Simulation summary

W₃Mo₄ (space group I4/mmm, No. 139); DFT (r2SCAN); volume: 16 Å³/atom
TiAu₄ (space group I4/m, No. 87), +1% uniaxial strain along [100]; EAM (force field); volume: 17 Å³/atom
BaAg2Si (space group R3m); hybrid DFT (HSE06); volume: 26 Å³/atom
FeC₆Ge₂N₆ (space group P-3, No. 147), at 2 GPa; r2SCAN+rVV10 (remark: doubtful: the cells may differ in a second way, such as a distortion that only some of them made, so their differences needn't come from the stated change); volume: 14 Å³/atom
In₂GaAlAs₄ (space group P3m1, No. 156); GFN1-xTB (tight binding); volume: 25 Å³/atom
Fe6AlSn (space group P4/mmm); WC; volume: 12 Å³/atom
La₅Zn₃ (space group P6₃/mcm, No. 193); DFT (PBEsol); volume: 28 Å³/atom
Ta₃NbN₄ (space group Imm2, No. 44), +1% biaxial strain in the (010) plane; PET-OMat-S (machine-learned potential); volume: 11 Å³/atom
Xe (space group P6₃/mmc, No. 194), at 3 GPa; PET-OMat-S+D3(BJ) (machine-learned potential); volume: 43 Å³/atom
Mn₂GeSe₄ (space group I-42m, No. 121); DFT (LDA); volume: 22 Å³/atom [expt.: Mn2GeSe4 (Pnma): volume 23.35 Å³/atom (diffraction)]
TaNb2Ni2Al7 (space group Cm), +1% biaxial strain in the (100) plane; MACE-MPA-0 (machine-learned potential); volume: 15 Å³/atom
RePt5 (space group P-62m); r2SCAN-L; volume: 15 Å³/atom
PtPd2Al (space group Fmmm), -2% uniaxial strain along [100]; DFT (r2SCAN); volume: 15 Å³/atom
Y2Zr2Rh3 (space group R-3m); DFT (PBEsol); volume: 21 Å³/atom
Cu₂ZnTiS₄ (space group Pmn2₁, No. 31); DFT (PBEsol); volume: 18 Å³/atom
MnS6F2 (space group C2/m), -1.2% biaxial strain in the (010) plane; rev-vdW-DF2; volume: 18 Å³/atom
Pb3Cl4Br2 (space group P-3m1); DFT (r2SCAN); volume: 30 Å³/atom
Sr2PtAl (space group R3m), -1.2% biaxial strain in the (0001) plane; PET-OMat-S (machine-learned potential); volume: 35 Å³/atom
S (space group P3221), +1% uniaxial strain along [0001]; rev-vdW-DF2 (remark: doubtful: it relaxed to a cell whose proportions differ from the given one's by over 8%); volume: 24 Å³/atom [expt.: unstrained S (Fddd): volume 26.15 Å³/atom (293 K, diffraction)]
PbSnO₃ (space group P4/mbm, No. 127); DFT (r2SCAN); volume: 14 Å³/atom [expt.: PbSnO3 (Fd-3m): volume 15.39 Å³/atom (diffraction)]
GaTaO₄ (space group P2₁2₁2, No. 18); DFT (PBEsol); volume: 11 Å³/atom
PtCu3 (space group P4/nmm), +2.4% biaxial strain in the (001) plane; DFT (PBEsol); volume: 12 Å³/atom
Ga₄B₃As₇ (space group R3m, No. 160), +1% biaxial strain in the (0001) plane; DFT (PBEsol); volume: 19 Å³/atom
NiAgPd₂In₂ (space group P3m1, No. 156); PET-OMat-S (machine-learned potential); volume: 17 Å³/atom
Cs₃AsO₂S₂ (space group Imm2, No. 44); DFT (r2SCAN); volume: 32 Å³/atom
HfTiZr2O2 (space group P1); MACE-MPA-0 (machine-learned potential); volume: 15 Å³/atom
InGaBi2 (space group P3m1); DFT (PBEsol); volume: 35 Å³/atom
MgCa (space group Pm-3m, No. 221); DFT (r2SCAN); volume: 31 Å³/atom
tetragonal BaWO₄, -2% biaxial strain in the (100) plane; DFT (PBEsol); volume: 16 Å³/atom
β-MoGe2 (space group I4/mmm), +1.6% uniaxial strain along [110]; MACE-MPA-0 (machine-learned potential); volume: 16 Å³/atom [expt.: unstrained MoGe2 (Pnma): volume 15.65 Å³/atom (diffraction)]
Fe₃Co₂Pt₆Ni (space group Amm2, No. 38); EAM (force field); volume: 13 Å³/atom
C₆H₅BrN₂ (space group P-1, No. 2), at 4 GPa; r2SCAN+D3(BJ); volume: 10 Å³/atom